Simulation summary

r²SCAN+U predicts that tetragonal lead iron rhenium oxide (Pb2FeReO6) (I4/mmm) has a magnetic moment of 0.30 Bohr magnetons per atom.
PBEsol predicts that tetragonal PSU (P4/nmm) (remark: the magnetic order is undecided) has a highest magnetic moment on any atom of 1.63 μB, a magnetisation μ0M of 0.43 T, a modulus of the electron spin polarization P(EF) of 78 % and an energy of the lowest non-ferromagnetic order relative to the ferromagnetic state of 2 meV per magnetic atom. Experiment gives PSU (P4/nmm) an ordered moment of 1.6 μB (ZrSiS type, for U) and a saturation moment per atom of 0.3433 μB (single crystal, 20 K, vibrating-sample magnetometry).
r²SCAN+U gives perovskite F3KNi (Pm-3m) a crystallographic density Dx of 3.97 g/cm^3 and a formation energy with respect to competing phases of -30 meV per atom. In the lab, it shows a density of 3.978 g/cm³ (perovskite, 298 K, X-ray density, X-ray powder diffraction).
r2SCAN predicts that BaZnS2 (Pnma) has a calculated E_gap of 2.30 eV.
r2SCAN predicts that CuAu-type As2GaIn has a magnetic moment of 0.00 Bohr magnetons per atom.
r2SCAN gives orthorhombic VNi intermetallic (Pmma) an atomisation energy per atom of 4.83 eV atom⁻¹.
r²SCAN+rVV10 gives corderoite (Cl2Hg3S2) a crystallographic density Dx of 6.85 g/cm^3, a formation energy with respect to competing phases of -62 meV per atom and an atomisation energy per atom of 2.13 eV atom⁻¹. In experiments on it, the density is 6.827 g/cm³ (corderoite, from X-ray cell).
HSE06 gives monoclinic magnesium cadmium sulfide (Mg4CdS5) (C2/m) a calculated E_gap of 3.01 eV.